| formula | space group | system | functional | calculated minimum direct band gap [eV] | expt. |
|---|---|---|---|---|---|
| trimagnesium diphosphide | Pn-3m, No. 224 | +0.75% equibiaxial strain in (111) | PBE | 1.155 | unstrained Mg3P2 (Ia-3): band gap 1.6 eV (approximate value) |
| CaCdCl4 | - | sheet | HSE06@PBE | 5.436 | - |
| zirconium orthosilicate | F-43m, No. 216 | - | GW (G0W0 from PBEsol) | 7.120 | - |
| stannous oxide | - | freestanding sheet, biaxial strain ε_∥ = -1% | HSE06 | 3.687 | - |
| β-trisilicon tetranitride | - | - | HSE06@PBE | 6.047 | Si3N4 (Fd-3m): band gap 4.85 eV (powder, soft X-ray emission and absorption) |
| InAl3P3As | Pmm2 | - | revPBE | 1.670 | - |
| InAl5P2As4 | Pmm2, No. 25 | - | GW (G0W0 from PBE) | 1.991 | - |
| thallium gallium ditelluride | - | freestanding sheet, uniaxial strain ε_yy = -0.75%, y in-plane and ⊥ shortest lattice vector | revPBE | 0.700 | - |